Cr3Si-type Nb₃Rh (-1% biaxial strain in the (111) plane) was studied in r2SCAN, where its volume equals 16.9 A^3/atom. Experimentally, unstrained Nb3Rh (Pm-3n) has a volume of 16.73 Å³/atom (diffraction).
Within PBEsol+DMFT, niobium tungsten oxide (NbWO₄) [P2/m] is found to have a max. long-lived d moment (PM state) of 0.071 μB, a max. d-shell μ_inst of 1.468 μB and a QP mass enhancement of 1.033.
Within HISS, intermetallic Ta₃NbRe₂ [P4/mmm] (remark: without LO-TO splitting) is found to have a highest phonon wavenumber at q = 0 (without LO–TO splitting) of 253 cm-1.
platinum cobalt silicide (PtCoSi) [F-43m] (on the lattice of PtPdSi) was studied in SCAN, where its mean density of states in a window of roughly ±0.2 eV centred on EF equals 0.655 states/eV per atom, its Fermi velocity averaged over the Fermi surface equals 5.263 10⁵ m/s, its spin polarization near the Fermi level equals -32.18 % and its largest local magnetic moment (spin contribution) equals 1.228 μB.
Sr₄Sn₂Si₃Ge [Cm] was studied in PET-OMat-S (machine-learned potential), where its polycrystalline transverse sound velocity equals 2.312 km s⁻¹ and its ΘD (elastic) equals 252.4 K.
Within SCAN, magnesium cadmium oxide (MgCdO₂) [R3m] is found to have an enthalpy of formation of -2.01 eV per atom.
Within PBEsol, titanium vanadium tantalum carbide (TiV₂TaC₄) [R3m] is found to have a lowest zone-centre optic mode frequency (negative when imaginary) of 127.4 cm-1.
intermetallic Pd₅Sn [C2/m] was studied in MS1, where its volume equals 15.3 A^3/atom.
LiAgZnSiSe₃Te [P1] was studied in GW (G0W0 from HSE06), where its theoretical minimum direct energy gap equals 2.333 eV.
Hf₂SnS₂Se₄ [P3m1] (+1.5% biaxial strain in the (0001) plane) was studied in rVV10, where its E_strained − E_unstrained equals 4.553 meV/atom and its average in-plane stress (tensile positive) equals 1.889 GPa.
In₄Al₂N₅Sb [P3m1] was studied in rev-vdW-DF2 (remark: doubtful: it includes the strain energy of another functional's geometry), where its enthalpy of formation equals -0.18 eV per atom.
Within PET-OMAD-S (machine-learned potential), intermetallic Nb₂Pt [P4/nmm] is found to have a lowest zone-centre optic mode frequency (negative when imaginary) of 79.23 cm-1.
Within PBEsol, indium copper oxide (In₂CuO₄) [I4/mmm] is found to have a volume of 11.4 A^3/atom.
Within rVV10, BiSbSTe₂ [Cm] (+1% uniaxial strain along [010]) is found to have a volume of 32.1 A^3/atom.
Al4BAs3Sb2 [Cm] was studied in PBEsol, where its Hill-averaged shear modulus GH equals 41.07 GPa, its VRH Young's modulus equals 103.4 GPa, its ν_VRH equals 0.259, its empirically predicted hardness HV equals 6.201 GPa and its longitudinal acoustic velocity (polycrystalline average) equals 5.453 km s⁻¹.
Within PBEsol, InSbS₄ [I-4] is found to have an enthalpy of formation of -0.21 eV per atom.
sulfur trioxide [P2₁/c] was studied in HSE06+D3(BJ), where its volume equals 13.3 A^3/atom. As measured, SO3 (P21/c) has a volume of 13.78 Å³/atom (diffraction).
chlorotrifluoromethane [Cmc2₁] (at 6 GPa) was studied in HSE06+D3, where its distance from F to its farthest first-shell neighbor equals 1.331 Å and its (V − V0)/V0 equals -26.88 %.
Within WC, SrPH [R3m] is found to have a theoretical minimum direct energy gap of 1.570 eV.
Within PBEsol on HSE06 bands+SOC, AlSiCN [P3m1] is found to have an orientation-averaged electron mobility at 300 K of 404.6 cm²/(V s), a μe in the basal plane at 300 K of 370.2 cm²/(V s), a 300 K electron mobility along the crystallographic c-axis of 473.3 cm²/(V s), an electron mobility parallel to the applied stress at 300 K of 370.2 cm²/(V s), a μn (⊥ stress, avg., 300 K) of 421.8 cm²/(V s) and an orientation-averaged mobility of holes at 300 K of 80.97 cm²/(V s).
Within PBEsol, magnesium zinc oxide (MgZn₅O₆) [P31m] is found to have a c13 of 105.4 GPa, a c33 of 204.0 GPa, a c44 of 37.69 GPa, a ν_VRH of 0.367, a longitudinal acoustic velocity (polycrystalline average) of 6.092 km s⁻¹ and a polycrystalline transverse sound velocity of 2.792 km s⁻¹.
Within HISS, cubic BaFeO₃ [Pm-3m] (+2.4% biaxial strain in the (111) plane, other dimensions held) (remark: without LO-TO splitting) is found to have a highest phonon wavenumber at q = 0 (without LO–TO splitting) of 438 cm-1.
CrB-type niobium monoboride (+0.8% biaxial strain in the (001) plane) was studied in HSE06, where its lowest zone-centre optic mode frequency (negative when imaginary) equals 209.6 cm-1.
strontium lanthanum iridium phosphide (SrLaIr₂P₂) [P-3m1] was studied in PET-MAD-S 1.6 (machine-learned potential) (remark: without LO-TO splitting), where its highest phonon wavenumber at q = 0 (without LO–TO splitting) equals 302 cm-1.